DFT results

With r2SCAN meta-GGA, we obtain for Sn$_8$S$_3$Se$_3$Te$_2$ (Pm) (+3% uniaxial strain along [100]) a calculated lowest direct band-gap energy E$_{dir}$ of 0.812 eV.

Calculations on Ge$_2$O$_3$H$_2$ (R$\bar{3}$) (+0.75% shear strain between [11-20] and [1-100]) with HSE06@PBE yield a calculated lowest direct band-gap energy E$_{dir}$ of 6.377 eV.

Calculations on tetragonal hafnia with PBE+SOC yield a calculated lowest direct band-gap energy E$_{dir}$ of 4.755 eV. Measurements on HfO2 (phase not stated) find a smallest direct gap of 5.9 eV.

Calculations on MoWO$_6$ (P4/nmm) (at 5 GPa) with HSE06@PBE yield a calculated lowest direct band-gap energy E$_{dir}$ of 1.815 eV.

With r2SCAN+rVV10, we obtain for Mo$_3$WS$_4$Se$_4$ (P3m1) a calculated lowest direct band-gap energy E$_{dir}$ of 1.442 eV.

With DFT (PBE), we obtain for ZnMgO$_2$ (R$\bar{3}$m) (-1% uniaxial strain along [1-100]) a calculated lowest direct band-gap energy E$_{dir}$ of 2.721 eV. Measurements on ZnMgO2 (alloy, P63mc) find a band gap of 4.5 eV (film).

Calculations on NbTaO$_5$ (Pmn2$_1$) with LAK yield a calculated lowest direct band-gap energy E$_{dir}$ of 3.363 eV.

Calculations on antimony sulfide (R$\bar{3}$m) (-1% biaxial strain in the (0001) plane) with DFT-LDA yield a calculated lowest direct band-gap energy E$_{dir}$ of 0.205 eV. When unstrained Sb2S3 (Pnma) is measured, the smallest direct gap is 1.72 eV (single crystal, direct, optical absorption).